Calculated properties

[r2SCAN+D3(BJ)-ATM] potassium platinum telluride K2PtTe2 (Cmc21, no. 36) (remark: without LO-TO splitting): top zone-centre optical mode = 182 1/cm
[DFT-PBEsol] cesium sodium lithium telluride CsNaLi2Te2 (P4mm, no. 99) (remark: without LO-TO splitting): top zone-centre optical mode = 353 1/cm
[DFT (r2SCAN)] hafnium titanium indium carbide HfTi2InC (P4/mmm, no. 123) (remark: without LO-TO splitting): top zone-centre optical mode = 617 1/cm
[DFT-PBEsol] Ni5AuSn6 (R-3), at 8 GPa (remark: without LO-TO splitting): top zone-centre optical mode = 289 1/cm
[r2SCAN+D3(BJ)] Cu2GeCl6 (R-3, no. 148) (remark: without LO-TO splitting): top zone-centre optical mode = 294 1/cm
[BEEF-vdW] Y3PtZn2 (P4/mmm) (remark: without LO-TO splitting): top zone-centre optical mode = 178 1/cm
[DFT (r2SCAN)] BeMgGe2P4 (I-4, no. 82), (110) in-plane biaxial strain of -2% (remark: without LO-TO splitting): top zone-centre optical mode = 542 1/cm
[DFT-PBEsol] 2H delafossite copper(I) aluminate, -3% [1-100] uniaxial strain (remark: without LO-TO splitting): top zone-centre optical mode = 853 1/cm; vs measured: unstrained CuAlO2 (delafossite 3R, R-3m): highest zone-centre phonon = 773 cm⁻¹ (powder, 300 K, Raman spectroscopy)
[DFT (r2SCAN)] YPdCu4 intermetallic (R3m, no. 160), lattice parameters set to YPdAu4 values (remark: without LO-TO splitting): top zone-centre optical mode = 166 1/cm
[PET-OMat-S (machine-learned potential)] yttrium palladium phosphide YPdP (P63/mmc, no. 194) (remark: without LO-TO splitting): top zone-centre optical mode = 303 1/cm
[N12] silicon(IV) oxide (P6322, no. 182) (remark: without LO-TO splitting): top zone-centre optical mode = 1257 1/cm; vs measured: SiO2 (P42/mnm): highest zone-centre phonon = 966.2 cm⁻¹ (Raman)
[DFT (LDA)] lead zinc tin telluride PbZnSnTe3 (Imm2, no. 44) (remark: without LO-TO splitting): top zone-centre optical mode = 126 1/cm
[hybrid DFT (HSE06)] scandium indium aluminum nitride Sc3In2Al2N7 (R-3m, no. 166) (remark: without LO-TO splitting): top zone-centre optical mode = 735 1/cm
[DFT (LDA)] silicon(IV) fluoride (I-43m, no. 217), external pressure of 2 GPa (remark: without LO-TO splitting): top zone-centre optical mode = 940 1/cm
[PET-OMat-S (machine-learned potential)] Al5P3As2 (R3m, no. 160) (remark: without LO-TO splitting): top zone-centre optical mode = 455 1/cm
[DFT-PBEsol] NbIrTiAl intermetallic (F-43m, no. 216), lattice parameters set to NbIrCuAl values (remark: without LO-TO splitting): top zone-centre optical mode = 343 1/cm
[DFT (r2SCAN)] rubidium magnesium hydride Rb2MgH4 (I4/mmm, no. 139) (remark: without LO-TO splitting): top zone-centre optical mode = 1035 1/cm
[DFT-PBEsol] Na2N3I (P4/mbm) (remark: without LO-TO splitting): top zone-centre optical mode = 2202 1/cm
[DFT-PBEsol] ScNi5 intermetallic (F-43m, no. 216), biaxially strained by +1.6% in the (111) plane, cell otherwise fixed (remark: without LO-TO splitting): top zone-centre optical mode = 388 1/cm
[HISS] barium scandium oxide Ba2ScO3 (Immm, no. 71), +1.5% [001] uniaxial strain (remark: without LO-TO splitting): top zone-centre optical mode = 482 1/cm
[DFT-PBEsol] AgGaSn intermetallic (Fmmm, no. 69) (remark: without LO-TO splitting): top zone-centre optical mode = 187 1/cm
[rVV10] sulphuric acid (C2/c, no. 15), external pressure of 3 GPa (remark: without LO-TO splitting): top zone-centre optical mode = 2980 1/cm
[hybrid DFT (HSE06)] Zr2VAl3 intermetallic (R-3m, no. 166) (remark: without LO-TO splitting): top zone-centre optical mode = 456 1/cm
[PET-OMat-S (machine-learned potential)] Al5P4As (R3m, no. 160) (remark: without LO-TO splitting): top zone-centre optical mode = 462 1/cm